Simulation summary

crystal; symmetry; system; method; computed minimum direct energy gap [eV]; experimental value
trigonal C2PtRb2; P-3m1; -; DFT (r2SCAN); 1.208; -
orthorhombic Cd4SeTe3; Pmm2; -; AM05; 0.634; -
tetragonal MgO2Zn; P4/mmm; +3% [110] uniaxial strain, lateral dimensions fixed; GLLB-SC; 4.060; MgO2Zn (alloy, P63mc): band gap 4.5 eV (film)
K3BaSe2I; P4/mmm; -; B3LYP; 2.049; -
CdTe; -; (001) biaxial strain, ε = -2.4%; GW (G0W0@LDA); 1.140; unstrained CdTe (cubic, F-43m): band gap 1.45 eV
monoclinic BrPbS2Sb; C2/m; +2% [100] uniaxial strain; HSE06@PBE; 2.069; -
rhombohedral Pb2SSe; R-3m; at 3 GPa; DFT (PBE); 0.300; PbS0.5Se0.5 (alloy, Fm-3m) at ambient pressure: band gap 0.33 eV (300 K)
cubic C; Fd-3m; (001) biaxial strain, ε = -0.5%; PBE+D4; 5.584; unstrained C (diamond, Fd-3m): smallest direct gap 7.12 eV (single crystal, 133 K, reflectance)